DFT results

21R-silicon carbide, +0.75% uniaxial strain along [0001]
functional: PBE
volume: 10.6 Å³ per atom
expt.: unstrained SiC (P3m1): volume 10.34 Å³/atom (diffraction)

tantalum phosphide in I41md, -4.5% uniaxial strain along [100]
functional: PBE
volume: 15.6 Å³ per atom

BN in F-43m
functional: r2SCAN+D3(BJ)
volume: 5.8 Å³ per atom
expt.: volume 5.91 Å³/atom (diffraction)

w-indium nitride, +1.5% biaxial strain in the (10-10) plane
functional: PET-OMat-S (machine-learned potential)
volume: 16.4 Å³ per atom
expt.: unstrained InN (P63mc): volume 15.39 Å³/atom (diffraction)

strontium titanate in Amm2, -3% uniaxial strain along [001]
functional: LDA
volume: 11.4 Å³ per atom
expt.: unstrained SrTiO3 (Pm-3m): volume 11.91 Å³/atom (diffraction)

chromium phosphide in I4/mmm
functional: PBEsol
volume: 13.6 Å³ per atom
expt.: CrP (Pnma): volume 12.47 Å³/atom (diffraction)

ordered Mg0.5Hg0.5Te in Fd-3m
functional: PBEsol
volume: 26.9 Å³ per atom

rhombohedral lanthanum ferrite in R-3c
functional: PBE
volume: 12.3 Å³ per atom
expt.: LaFeO3 (Pnma): volume 12.14 Å³/atom (275 K, diffraction)